Simulation summary

BaEr2ZnO5 (space group Pnma) / DFT-LDA / volume per atom: 12.8 Å3/atom [lab value: volume = 13.70 Å³/atom (diffraction)]
beta-Ga2Se3 (space group #9) / DFT (r2SCAN) / cohesive energy per atom: 3.35 eV per atom [lab value: Ga2Se3 (phase not stated): cohesive energy = 3.37 eV per atom (heats of formation)]
monoclinic ZnAs2 / OFR2 / formation energy: -0.18 eV per atom [lab value: formation enthalpy = -41.8 kJ/mol (single crystal, 298.15 K)]
monoclinic Al2Mo3O12 / HSE06+D3 (remark: D3 may have made this false) / ε∞: 3.01
CsYTe3O8 (space group R-3), on the r2SCAN structure / PBE0 / theoretical minimum direct energy gap: 5.46 eV
reedmergnerite (NaSi3BO8) / r2SCAN+D3 / elastic tensor component C33: 124 GPa / elastic tensor component C44: 60.5 GPa / elastic tensor component C66: 40.5 GPa
rock-salt RbCl (space group Fm-3m) / DFT (PBEsol) / longitudinal elastic wave velocity: 3.11 km s⁻¹ / vT: 1.71 km s⁻¹ / T_Debye: 167 K [lab value: longitudinal speed of sound = 3.07 km/s (rock salt, 300 K, Hill average of single-crystal elastic constants, ultrasonic pulse), transverse speed of sound = 1.662 km/s (rock salt, 300 K, Hill average from single-crystal stiffnesses, ultrasonic pulse), Debye temperature = 169 K (rocksalt, from elastic constants, zero-temperature value from experimental elastic constants)]
chalcopyrite CuInS2 (space group I-42d) / r2SCAN0 (remark: without LO-TO splitting) / ω_max(Γ): 341 cm^-1 [lab value: highest zone-centre phonon = 328 cm⁻¹ (infrared spectroscopy)]
α-SnSe / DFT (PBE) / B0: 23 GPa [lab value: bulk modulus = 31.1 GPa (alpha-SnSe, GeS type, orthorhombic Pnma, synchrotron powder XRD in DAC)]
nantokite (CuCl) / HSE06+D3 / volume per atom: 19.2 Å3/atom [lab value: volume = 19.90 Å³/atom (diffraction)]
CsGdCdSe3 (space group #63) / rev-vdW-DF2 / volume per atom: 31.5 Å3/atom [lab value: volume = 31.48 Å³/atom (153 K, diffraction)]
Li4GeS4 (space group Pnma) / DFT (PBE) / volume per atom: 19.0 Å3/atom [lab value: volume = 18.59 Å³/atom (diffraction)]
L12-ordered CrPt3 / RPBE / volume per atom: 15.3 Å3/atom [lab value: volume = 14.52 Å³/atom (diffraction)]
KV4O10 (space group #63) / r2SCANh (remark: in its own antiferromagnetic order) / magnetic moment: 0.00 μ_B/atom
PrAs (space group #225) / revPBE (remark: 4f levels left out) / theoretical band-gap energy: 0.00 eV
SrZrO3 (space group Pnma) / DFT (r2SCAN) / volume per atom: 13.9 Å3/atom [lab value: volume = 13.79 Å³/atom (diffraction)]
orthorhombic ZnGeN2 (space group #33) / RPBE / formation energy: -0.03 eV per atom
GaAs / optB88-vdW / B0: 61 GPa [lab value: bulk modulus = 74.8 GPa]
Th3P4-type La3S4 / HSE06+D3 / G_iso: 37.3 GPa / polycrystalline Young's modulus E: 98.7 GPa / isotropic Poisson's ratio: 0.323 / elastic tensor component C11: 141 GPa / elastic tensor component C12: 68.8 GPa / elastic tensor component C13: 68.8 GPa
layered LiVO2 (space group #166) / rev-vdW-DF2 (remark: in its own antiferromagnetic order) / magnetic moment: 0.00 μ_B/atom
Tm2ZnS4 (space group #62) / DFT (PBE) / volume per atom: 23.4 Å3/atom [lab value: volume = 23.21 Å³/atom (diffraction)]
chalcopyrite CdGeAs2 / hybrid DFT (HSE06) / volume per atom: 25.4 Å3/atom
chalcopyrite AgGaS2 (space group I-42d) / SCAN (remark: without LO-TO splitting) / ω_max(Γ): 361 cm^-1 [lab value: highest zone-centre phonon = 368 cm⁻¹ (a transverse E mode)]
Tl3TaS4 (space group #217), geometry optimized at the r²SCAN+rVV10 level / G0W0@PBE / theoretical minimum direct energy gap: 3.48 eV [lab value: band gap = 2.6 eV]